Simulation summary

As<sub>2</sub>O<sub>3</sub> (space group #1) by r2SCAN+D4 -> mean atomic volume 16.9 Å³ per atom; vs measured: As2O3 (P21/c): volume = 16.56 Å³/atom (diffraction)
MnCr<sub>2</sub>Se<sub>4</sub> (space group #227), transition: Curie by r2SCAN fit to orders, Monte Carlo -> Curie point from a fit to magnetic orderings 194 K
Li<sub>4</sub>UZrN<sub>4</sub> (space group #10) by r2SCAN -> theoretical VBM–CBM gap 0.00 eV
MoPt<sub>2</sub>Zn (space group #123) by r2SCAN -> net magnetization 0.00 μB/atom
NaCo2B2 (space group I4/mmm, #139) by r2SCAN -> formation energy per atom 0.01 eV per atom
Na<sub>3</sub>Fe<sub>4</sub>O<sub>8</sub> (space group #12) by r2SCAN -> mass density 4.19 g/cm3, energy above the convex hull of competing phases 53 meV atom⁻¹, cohesive energy per atom 4.65 eV per atom
Be<sub>4</sub>P<sub>2</sub>O<sub>5</sub>F<sub>8</sub> (space group #5) by PBE -> theoretical minimum direct band gap 6.92 eV
CaBe2N2 (space group P-3m1) by r2SCAN -> mean atomic volume 9.1 Å³ per atom; vs measured: CaBe2N2 (I4/mcm): volume = 10.64 Å³/atom (diffraction)